| compound | space group | system | theory | result | experiment |
|---|---|---|---|---|---|
| MgO | P63mc | (11-20) surface, 8.1 Å film | revTPSS | calculated lowest direct bandgap 3.088 eV | bulk MgO (magnesia, Fm-3m): band gap 7.8 eV |
| Y2ScAlN4 | C2/m | - | HSEsol | calculated lowest direct bandgap 2.265 eV | - |
| In4GaPAs4 | Cm | - | HLE16 | calculated lowest direct bandgap 0.298 eV | - |
| GeI2 | P6_3mc | sheet, 1 monolayer | DFT-HSE06 | calculated lowest direct bandgap 3.211 eV; direction-averaged hole mass mh (harmonic mean) 0.757 m_0 | bulk GeI2 (P-3m1): band gap 2.59 eV (optical measurement) |